At the hybrid DFT (HSE06) level, ZnAl2GeN4 (No. 121) shows a calculated width of the largest electronic gap close to EF of 4.249 eV and a calculated highest occupied to lowest unoccupied eigenvalue gap of 4.249 eV.

At the MACE-MPA-0 (machine-learned potential) level, a neutral S monovacancy (next to 2 Bi and 1 La) in Rb2LaBiS4 (No. 10) (32-atom cell, from the pure elements) shows an energy of formation of 2.44 eV.

At the DFT-PBEsol level, a UAs2(100) slab (No. 129) (9.8 Å film) shows a work function φ of 3.84 eV.

At the DFT (r2SCAN) level, a WNi2(10-10) slab (No. 191) (3.5 Å film) shows a surface energy of 2.88 J/m^2.

At the DFT-PBEsol level, neutral O at an interstitial site in MnCoPd6 (No. 123) (32-atom cell) shows a N(E) within ~0.4 eV of EF of 1.133 states/eV per atom, a spin polarization near the Fermi level of -33.55 % and a maximum local spin moment of 3.855 Bohr magnetons.

At the hybrid DFT (HSE06) level, Rb2NaNbOF5 (No. 107) (remark: doubtful: the average over energy may be far from the value at the Fermi level itself, and can even change the other way) shows a N(E) within ~0.4 eV of EF of 0.278 states/eV per atom.

At the PET-OMat-S (machine-learned potential) level, a Ta5W(110) slab (No. 123) (6.9 Å film) shows a surface energy of 2.41 J/m^2.

At the DFT (r2SCAN) level, the (110) surface of Fe3RhCo2 (P4/mmm) (8.1 Å film) shows a N(E) within ~0.2 eV of EF of 0.441 states/eV per atom, a spin polarization near the Fermi level of -46.55 % and a maximum local spin moment of 3.220 Bohr magnetons.

According to DFT (r2SCAN), an As dopant on a Ni site in L12 MnNi3 (1 in 24) (remark: doubtful) has a substitutional energy of -0.33 eV.

At the hybrid DFT (HSE06) level, a Sc3Ir2Cu(110) slab (No. 123) (6.7 Å film) shows a N(E) within ~0.2 eV of EF of 0.493 states/eV per atom.

According to DFT-PBEsol, LiRuO3 (C2/m) has a bulk modulus of 100 GPa.

At the MACE-MPA-0 (machine-learned potential) level, Y4ZnC2Bi (P-6m2) (remark: without LO-TO splitting) shows an ω_max(Γ) of 329 cm⁻¹.

According to optB86b-vdW, a neutral Zr monovacancy (site 3 of 3) in HfZr3Sb2As2 (No. 156) (32-atom cell, from the pure elements) (remark: doubtful: it includes the strain energy of another functional's geometry) has an energy of formation of 2.87 eV.

According to r2SCAN+rVV10, a neutral O vacancy in Cs2Sn2O3 (R-3m) (28-atom cell, from the pure elements) has an energy of formation of 4.23 eV.

At the hybrid DFT (HSE06) level, neutral antisite Cd on the Zn sublattice (site 5 of 5) in MgCd2Zn5O8 (No. 6) (32-atom cell) shows a calculated width of the largest electronic gap close to EF of 1.762 eV and a calculated highest occupied to lowest unoccupied eigenvalue gap of 1.762 eV.

At the GLLB-SC level, a 2D form of ordered PbS0.5Se0.5 shows a reciprocal of the direction-averaged inverse hole effective mass of 0.305 m_0.

According to optB88-vdW, a neutral Hf monovacancy (site 1 of 2) in Hf3SnO8 (No. 12) (36-atom cell, from the pure elements) (remark: doubtful: it includes the strain energy of another functional's geometry) has an energy of formation of 18.44 eV.

At the DFT-PBEsol level, Ti substituting for V in CaVO2 (C2/m) (1 in 8) shows a lattice parameter a of 5.420 Å, a unit-cell parameter b of 3.204 Å, a c-axis lattice parameter of 5.407 Å, an average bond length at the dopant site (6 nearest neighbors) of 2.145 Å and a relative change in volume per atom of 0.130 %.

At the r2SCAN+rVV10 level, an I dopant on a Se site (site 2 of 3) in ordered WS0.5Se1.5 (No. 44) (16.7% I) shows a calculated width of the largest electronic gap close to EF of 0.598 eV and a calculated highest occupied to lowest unoccupied eigenvalue gap of 0.000 eV.

At the HSE06+D3 level, TiP2S6 (R3) shows a calculated Eg (direct) of 2.335 eV and a reciprocal of the direction-averaged inverse hole effective mass of 1.267 m_0.

According to hybrid DFT (HSE06), the (10-10) surface of Ca3Pt2In3 (P-62m) (12.7 Å film) (remark: doubtful: it includes the strain energy of another functional's geometry) has a surface energy of 0.85 J/m^2.

According to BLYP, Ta2W3C5 (Amm2) has a N(E) within ~0.4 eV of EF of 0.495 states/eV per atom.

At the PBEsol+DMFT level, O substituting for N (next to 3 Hf and 3 V) in Hf2TiVN4 (R-3m) (25% O) shows a maximum PM-phase persistent d-shell moment of 1.747 Bohr magnetons and a max. instantaneous d moment of 2.319 Bohr magnetons.

At the DFT-PBEsol level, a neutral Zn-on-Al antisite (next to 6 Al and 6 Zn) in Zn2Al3 (P-3m1) (35-atom cell) shows a N(E) within ~0.4 eV of EF of 0.369 states/eV per atom.

At the HISS level, CoNiCu5 (No. 15) shows a calculated VBM–CBM gap of 0.00 eV.

At the optB88-vdW level, a neutral Hf monovacancy in Hf2CSi (No. 194) (32-atom cell) shows a N(E) within ~0.4 eV of EF of 0.303 states/eV per atom.

According to r2SCAN-L, 6R-CaSi2 has a calculated VBM–CBM gap of 0.00 eV. As measured, CaSi2 (R-3m) has a band gap of 0 eV (6-layer polytype, metallic, no gap).

At the DFT-PBEsol level, a neutral Mn vacancy in AgMnO2 (C2/m) (36-atom cell, from the pure elements) (remark: not the ground state) shows an energy of formation of 1.47 eV.

According to DFT (r2SCAN), neutral antisite P on the Al sublattice (next to 2 P and 2 Sb) in In2AlPSb2 (No. 8) (36-atom cell) has an average outward relaxation of the first-neighbor shell around the defect of 0.018 Å and a largest host-atom relaxation distance of 0.237 Å.

According to HSE12, Sr4FeSbO8 (No. 65) (remark: not the ground state) has a calculated width of the largest electronic gap close to EF of 4.025 eV, a calculated highest occupied to lowest unoccupied eigenvalue gap of 4.025 eV and a maximum local spin moment of 4.210 Bohr magnetons.

At the hybrid DFT (HSE06) level, Cd substituting for Ag in Ag2ZnIn (I4/mmm) (1 in 16) shows a N(E) within ~0.4 eV of EF of 0.266 states/eV per atom.

According to DFT-PBEsol, FeCo8 (No. 12) has a net magnetization of 1.71 Bohr magnetons per atom.